First-principles data

Formula, Space group, Case, Functional, Remark, Result, experiment
orthorhombic NbWMo2S8 (niobium tungsten molybdenum sulfide), Pmm2, pressurized to 1.5 GPa, PBE+D3(BJ), -, maximum distance from S to its first-shell neighbors 2.437 Å; ΔV/V0 -2.502 %, -
monoclinic Ge11Si, Cm, -, r²SCAN, -, calculated Eg (direct) 0.477 eV, -
PbBi2SnO6, R32, -, GGA-PBEsol, -, directional harmonic mean hole mass ⟨1/mh*⟩⁻¹ 0.346 m_0, -
wurtzite AlAs, -, -, GGA-PBE, -, calculated Eg (direct) 1.683 eV, "AlAs (zincblende, F-43m): smallest direct gap 3.02 eV (300 K)"
tetragonal Sr2PbTiO6 (strontium lead titanium oxide), P4/mmm, -, revPBE, doubtful: it includes the strain energy of another functional's geometry, ΔHf -2.13 eV per atom, -
tetragonal ordered Zr0.25Ti0.75Se2, P-4m2, "(100) biaxial strain, ε = +2%", GFN1-xTB (tight binding), -, density of states within about 0.4 eV of the Fermi energy 1.001 states/eV per atom; strain energy per atom 4.602 meV/atom; average in-plane stress (tensile positive) 1.645 GPa, -
trigonal Zn3H4O5, P-3m1, -, GW (G0W0 from PBE), -, calculated band gap 3.50 eV, -
Au2ScGaS4, P-3m1, -, GGA-PBE, -, cell volume per atom 22.0 Å³/atom, -
PbHgSe2, R-3m, at 3 GPa, GGA-PBE, -, ΔV/V0 -5.094 %, -
Sn4S3Se5, Cm, "+2% biaxial strain in the (100) plane, other dimensions held", PBE+D3(BJ), -, strain energy per atom 8.095 meV/atom; average in-plane stress (tensile positive) 2.531 GPa, -
HfZrTi2O8, C222, -, mBJ, doubtful, directional harmonic mean hole mass ⟨1/mh*⟩⁻¹ 3.211 m_0, -
PtCu3, Pm-3m, -, GGA-PBE, -, cell volume per atom 13.0 Å³/atom, -
tetragonal Ni4FePt3 intermetallic, I4/mmm, -, r²SCAN, doubtful, electron spin polarization in an energy window around EF -47.63 %, -
SnGeBi4Te8, -, "atomically thin sheet, uniaxial ε = +2% along the shortest lattice translation", GGA-PBEsol, -, transverse in-plane strain ε_trans -0.488 %, -
trigonal BaCd2P2 (barium cadmium phosphide), P-3m1, "(0001) biaxial strain, ε = -0.8%", HSE, -, calculated band gap 1.24 eV, "unstrained BaCd2P2 (P-3m1): band gap 1.46 eV (powder, photoluminescence)"
ordered HfS0.5Se1.5, -, "atomically thin sheet, under an in-plane biaxial strain of +3%", GGA-PBE, -, calculated band gap 1.00 eV, -
hexagonal ordered Co2Ge0.5Si0.5, P-6m2, -, r²SCAN, doubtful: it includes the strain energy of another functional's geometry, ΔHf -0.03 eV per atom, -
monoclinic Co4Ni4Si3Ge, Pm, -, GGA-PBE, -, ΔHf -0.42 eV per atom, -
Sc3LaO6, R3, -, RPBE, -, lowest optical-branch frequency at the BZ center (negative for an imaginary mode) 109.8 cm^-1, -
hexagonal Ag4CuAl5 intermetallic, P-6m2, -, LDA, -, cell volume per atom 15.2 Å³/atom, -
orthorhombic K3TaNb2O9 (potassium tantalum niobium oxide), Amm2, "(100) biaxial strain, ε = +4.5%", MACE-MPA-0 (machine-learned potential), -, strain energy per atom 19.14 meV/atom; average in-plane stress (tensile positive) 3.986 GPa, -
orthorhombic FePtNi6 intermetallic, Pmm2, "-1.5% equibiaxial strain in (001), other strain components zero", GGA-PBE, -, nearest-neighbor distance averaged over all atoms 2.481 Å; min. Pt–1NN distance 2.520 Å; maximum distance from Pt to its first-shell neighbors 2.555 Å, -
ZnSnBr6 (zinc tin bromide), -, "atomically thin sheet, under an in-plane biaxial strain of +2%", r²SCAN, -, valence band maximum below the vacuum level 7.52 eV, -
trigonal GaAl5P3As3, P3m1, pressurized to 2 GPa, CHGNet 0.3.0 (machine-learned potential), -, cell volume per atom 21.4 Å³/atom, -
Ta4Nb3C7, R-3m, -, PET-MAD-S 1.6 (machine-learned potential), -, bulk modulus 234 GPa, -
tetragonal ZnSnSb2 (zinc tin antimonide), I-42d, -, MACE-MPA-0 (machine-learned potential), -, cell volume per atom 32.2 Å³/atom, -
cubic KSrHfBiO6, F-43m, -, GW (G0W0 from PBE), -, calculated Eg (direct) 3.150 eV, -
trigonal BVCSn, P3m1, -, PET-OMat-S (machine-learned potential), -, c44 3.62 GPa; Poisson's ratio (Hill) 0.340, -
monoclinic FeCoB2 (iron cobalt boride), P2_1/m, -, GGA-PBE, -, ΔHf -0.37 eV per atom, -
A7 Sb, -, "(0001) biaxial strain, ε = +2%", PBE+D3, -, cell volume per atom 32.1 Å³/atom, "unstrained Sb (R-3m): volume 29.99 Å³/atom (78 K, diffraction)"
trigonal ZrPtS2Se2, P3m1, "[0001], [1-100] shear strain component = +2.25%", GGA-PBEsol, doubtful: the gap is so narrow that the bands may be crossed or inverted, calculated Eg (direct) 0.605 eV, -
monoclinic Fe5Pt2Ni3 intermetallic, P2/m, -, GGA-PBEsol, -, density of states within about 0.2 eV of the Fermi energy 0.657 states/eV per atom; electron spin polarization in an energy window around EF -38.02 %; maximum spin magnetic moment on a single atom 2.669 Bohr magnetons, -